Calculated properties

crystal & symmetry & case & theory & remark & result & experiment \\
\hline
Al5FeCu4 & P4/mmm, No. 123 & - & MACE-MPA-0 (machine-learned potential) & - & lowest optical-branch frequency at the BZ center (negative for an imaginary mode) 66.83 cm^-1 & - \\
AlBAs2 & R3m, No. 160 & - & r²SCAN & - & incompressibility 94 GPa & - \\
Ti4Zr2GeAs2 & Amm2, No. 38 & at 1.5 GPa & AM05 & - & calculated bandgap energy 0.00 eV & - \\
NbW2S5Te & Cm & -1.5% biaxial strain in the (010) plane & rev-vdW-DF2 & - & V/N 19.2 Å³ per atom & - \\
Ga2Ni5Mn & I4/mmm, No. 139 & - & MACE-MPA-0 (machine-learned potential) & not the ground state & lowest optical-branch frequency at the BZ center (negative for an imaginary mode) 68.49 cm^-1 & - \\
AlTiO3 & R-3, No. 148 & +1.5% biaxial strain in the (0001) plane & MACE-MPA-0 (machine-learned potential) & - & energy difference ΔE with respect to the unstrained lattice 5.118 meV per atom; mean in-plane normal stress in the tension-positive convention 5.489 GPa & - \\
YS2 & P42/mnm & - & MACE-MPA-0 (machine-learned potential) & - & V/N 27.8 Å³ per atom & - \\
Mo4Cr3WMn4In4 & P-43m & - & PBEsol+DMFT & - & maximum long-time d-shell magnetic moment in the paramagnetic phase 2.036 μB; maximum short-time (τ = 0) d-shell moment 2.728 μB; mass enhancement m*/m 3.059 & - \\
CClN & I4mm, No. 107 & - & N12 & - & ε∞ (isotropic average) 2.055; directionally averaged long-wavelength refractive index 1.433; Δn (ne − no) 0.361 & - \\
Ti4Mn3Pd & P4/mmm & +0.8% uniaxial strain along [110] & r²SCAN & doubtful & mean strain normal to the load axis -0.187 % & - \\
In4Al2Sb3As3 & P-4m2 & on the lattice of In4Ga2Sb3As3 & r²SCAN & - & C33 80.10 GPa; C44 36.30 GPa; ν (Hill average) 0.277; longitudinal wave velocity of the polycrystalline aggregate 4.244 km/s; S-wave velocity of the polycrystalline material 2.358 km/s; Debye temperature (elastic) 252.3 K & - \\
anorpiment (diarsenic trisulfide) & - & at 2 GPa & PBEsol+D3(BJ) & - & V/N 19.9 Å³ per atom & As2S3 (P-1) at ambient pressure: volume = 24.42 Å³/atom (diffraction) \\